* AlS [P6₃/mmc, hexagonal]: HSE06+D3 ΔEf -0.97 eV/atom
* Sc₆OsTe₂ [P-62m, hexagonal]: r2SCAN+rVV10 computed energy band gap 0.00 eV; vs expt.: band gap 0 eV (a metal, no gap)
* B7O6N3 [Cm]: HSE computed min. direct gap 5.33 eV
* CsAg2TaTe3Se [Ama2]: GGA-PBEsol cell volume per atom 33.6 Å3/atom
* GaGe₂SbTe₆ [P-31c, trigonal]: AMSET without the carriers' screening of phonons (r2SCAN's bands fitted to HSE06's, with spin-orbit coupling) AMSET-predicted p-type electrical conductivity at a carrier density of 10¹⁹ cm⁻³ and T = 600 K 17 S/cm, hole drift mobility μ computed using AMSET at a carrier density of 10¹⁹ cm⁻³ and 600 K 11 cm²/Vs
* Cu2MgTiO4 [C2/m]: r2SCAN+U (remark: without LO-TO splitting) highest phonon wavenumber at q = 0 (without LO–TO splitting) 721 cm-1
* NaMgBr3 [Pnma]: r²SCAN electronic dielectric permittivity εel (r2SCAN meta-GGA) 3.17
* K₃NaLi₂P₁₈ [P1, triclinic]: HSE total magnetic moment per atom 0.00 μB/atom
* Sc6O5N [C2/m]: anisotropic Eliashberg theory in r2SCAN Tc within anisotropic Migdal-Eliashberg theory at the r2SCAN level 3.5 K
* pyrolusite (MnO₂), gap: own, wavelength: 365, period: 100, width: 30, height: 150: r2SCAN, with independent particles index of refraction of the film at 365 nm 2.97, imaginary part of the film's refractive index at 365 nm 1.95
* ZrI2 [P63/mmc]: r2SCAN+rVV10 modulus of rigidity (G) 17 GPa, elastic modulus (E) 43 GPa
* ordered CdIn₂SnAs₀.₅P₃.₅ [Cm, monoclinic], temperature: 300: HSE highest principal lattice thermal conductivity at 300 K from the Peierls–Boltzmann equation with the HSE06 hybrid functional 26.63 W m-1 K-1, mean lattice contribution to the thermal conductivity at 300 K with all elements monoisotopic (Boltzmann equation, HSE06) 26.00 W m-1 K-1, relative contribution of four-phonon processes to the scattering of heat-carrying modes at 300 K, from the Boltzmann transport equation with HSE06 17.9 %, phonon mean free path at 50% cumulative lattice thermal conductivity at 300 K (BTE, HSE06) 473.4 nm, phonon thermal conductivity along a at 300 K from the BTE with HSE06 force constants 26.01 W m-1 K-1, lattice thermal conductivity along the b axis at 300 K from the Boltzmann transport equation with HSE06 24.27 W m-1 K-1
* Li₄ON₂ [Immm, orthorhombic]: r²SCAN crystal density 1.88 g cm⁻³, energy of cohesion 3.58 eV/atom, total DOS at the Fermi energy 0.071 per eV per atom
* MgTi₂NbN₄ [Cmmm, orthorhombic]: r²SCAN crystal density 5.65 g cm⁻³, E_hull (compound itself excluded from the hull) 91 meV/atom, energy of cohesion 6.15 eV/atom, total DOS at the Fermi energy 0.39 per eV per atom
* CdAlBiTe [R3m, rhombohedral], temperature: 600, bands: hse06, carriers: holes, doping: 19: strained cells' stresses (r2SCAN+rVV10) AMSET input longitudinal modulus 70 GPa
* Si₃BC₃P [R3m, rhombohedral]: r2SCAN+rVV10 crystal density 3.16 g cm⁻³, E_hull (compound itself excluded from the hull) 77 meV/atom, energy of cohesion 6.22 eV/atom
* LiMnCuAl [F-43m, cubic]: r²SCAN cell volume per atom 13.3 Å3/atom
* CuNOF₄ [P-1, triclinic]: r2SCAN+rVV10 crystal density 3.29 g cm⁻³, E_hull (compound itself excluded from the hull) 12 meV/atom, energy of cohesion 3.36 eV/atom
* Mg2Cu3Ge [R-3m]: r²SCAN ΔEf -0.18 eV/atom
* CaO2 [C2/c], gap: HSE06, wavelength: 589, thickness: 500: r2SCAN with independent particles and HSE06's gap, at long wavelengths independent-particle refractive index in the long-wavelength limit 1.75, long-wavelength birefringence in the independent-particle approximation 0.195; vs expt.: CaO2 (tetragonal, I4/mmm): refractive index 1.895 (at 589 nm)
* Be₃N₂ [P2₁3, cubic]: r2SCAN+rVV10 computed energy band gap 5.52 eV; vs expt.: Be3N2 (Ia-3): band gap 3.8 eV (film, ellipsometry)
* γ-MgH₂: Boltzmann equation in r2SCAN fraction of the phonon thermal conductivity carried by interband tunneling at 300 K (r2SCAN BTE) 1.01 %, ratio of κL in the most conductive direction to that in the least conductive at 300 K (Boltzmann transport, r²SCAN) 1.31, lattice thermal conductivity along the least conductive direction at 300 K (BTE, r2SCAN) 17.85 W m-1 K-1, average relative linewidth ⟨Γ/ω⟩ at 300 K from the r2SCAN phonon Boltzmann equation 0.97 %, directionally averaged lattice contribution to the thermal conductivity at 300 K (DFT, r2SCAN) 20.4 W m-1 K-1
* Ta₂Zn₃Al₁₄Si [R-3m, rhombohedral]: r²SCAN crystal density 5.12 g cm⁻³, E_hull (compound itself excluded from the hull) 112 meV/atom, energy of cohesion 3.80 eV/atom, total DOS at the Fermi energy 0.42 per eV per atom
* Al₂WN₃ [I4/mmm, tetragonal]: r2SCAN, from the optical spectrum Drude plasma frequency 5.15 eV
* YThH4 [P4/mmm]: r²SCAN total magnetic moment per atom 0.00 μB/atom
* Tb₂Sc₂Ge₂H₃ [I4/mmm, tetragonal]: r²SCAN cell volume per atom 15.6 Å3/atom
* Nd₂BiO₂ [I4/mmm, tetragonal]: GGA-PBEsol ωp,min over all directions 0.24 eV, highest Drude plasma frequency along any direction 5.25 eV, Fermi velocity (RMS average) 10.52 10⁵ m/s, ρλ product 28.1 10⁻¹⁶ Ω m², best-axis ρλ product 18.8 10⁻¹⁶ Ω m², signed spin polarisation of the current (majority +, minority −) 0.00 %
* LuIr₃Si₇ [R-3c, rhombohedral]: r2SCAN, at 300 K with vibrations vibrationally corrected r²SCAN volume at 300 K 15.12 Å3/atom
* KVMoO₆ [Cm, monoclinic]: r2SCAN+rVV10 crystal density 3.64 g cm⁻³, E_hull (compound itself excluded from the hull) 71 meV/atom, energy of cohesion 5.53 eV/atom
* coesite (SiO2) [C2/c]: GGA-PBEsol modulus of rigidity (G) 56 GPa, elastic modulus (E) 140 GPa; vs expt.: shear modulus 61.6 GPa (coesite, 298 K, isotropic aggregate), Young's modulus 157.06 GPa (coesite, 298 K, isotropic aggregate average from single-crystal elastic constants)
* LiBeAs [P4/nmm, tetragonal]: r²SCAN modulus of rigidity (G) 38 GPa, elastic modulus (E) 93 GPa
* ZrNb₃O₆ [R-3, rhombohedral], temperature: 300, grain: 50: Boltzmann equation in r2SCAN directionally averaged lattice thermal conductivity κL at 300 K from the r2SCAN phonon BTE 12.27 W m-1 K-1, lattice thermal conductivity along the least conductive direction at 300 K (BTE, r2SCAN) 11.49 W m-1 K-1, ratio of κL in the most conductive direction to that in the least conductive at 300 K (Boltzmann transport, r²SCAN) 1.20, average relative linewidth ⟨Γ/ω⟩ at 300 K from the r2SCAN phonon Boltzmann equation 0.95 %, fraction of the phonon thermal conductivity carried by interband tunneling at 300 K (r2SCAN BTE) 1.97 %, direction-averaged κL (r2SCAN, 300 K, 50 nm grains) 4.2 W m-1 K-1